Mo3Cr3Si2 (R32), [0001] axis strained uniaxially by -3% by r²SCAN -> average volume per atom 12.8 Å³ per atom
GeSi3 (C2/m), [100] axis strained uniaxially by -0.75% by GFN1-xTB (tight binding) -> average volume per atom 22.4 Å³ per atom
Cd4Se3Te (P3m1) by PBE -> average volume per atom 31.4 Å³ per atom
K2NiO2 (I4/mmm) by SevenNet-l3i5 (machine-learned potential) -> average volume per atom 20.7 Å³ per atom [expt.: volume = 20.06 Å³/atom (diffraction)]
Rb4Ca3CdCl12 (Im-3m) by PET-MAD-S 1.6 (machine-learned potential) -> average volume per atom 30.3 Å³ per atom
double perovskite Ba2CaOsO6 by rev-vdW-DF2 -> average volume per atom 14.7 Å³ per atom [expt.: volume = 14.60 Å³/atom (diffraction)]
SiGe (Cm) by PBEsol -> average volume per atom 21.3 Å³ per atom
Li3Hg (Fm-3m) by MS2 -> average volume per atom 17.0 Å³ per atom [expt.: volume = 17.65 Å³/atom (diffraction)]
TiSe2 (P42/nmc), pressure: 2 GPa by PBE -> average volume per atom 21.0 Å³ per atom [expt.: TiSe2 (P-3m1) at ambient pressure: volume = 21.60 Å³/atom (diffraction)]
BiSbSeTe2 (R3m) by PET-MAD-S 1.6+D3(BJ) (machine-learned potential) -> average volume per atom 31.7 Å³ per atom
TiO2 (P6422), (0001) in-plane biaxial strain of -2% by Buckingham (force field) -> average volume per atom 21.2 Å³ per atom [expt.: unstrained TiO2 (P42/mnm): volume = 10.39 Å³/atom (diffraction)]
ZrGeO4 (I-4m2), (110) in-plane biaxial strain of -1.5% by PBEsol -> average volume per atom 12.3 Å³ per atom [expt.: unstrained ZrGeO4 (I41/a): volume = 10.41 Å³/atom (diffraction)]
Ba2LaNbO6 (C2/m), -1.2% biaxial strain in the (001) plane by PET-OMAD-S (machine-learned potential) -> average volume per atom 15.9 Å³ per atom [expt.: unstrained Ba2LaNbO6 (C2/m): volume = 15.61 Å³/atom (300 K, diffraction)]
TiSiO4 (I41md), +0.75% biaxial strain in the (100) plane by PBE -> average volume per atom 9.5 Å³ per atom
Li4CaCdSn2 (R-3m) by vdW-DF-cx -> average volume per atom 20.1 Å³ per atom
Mg3Cd5O8 (Pm) by PBEsol -> average volume per atom 14.6 Å³ per atom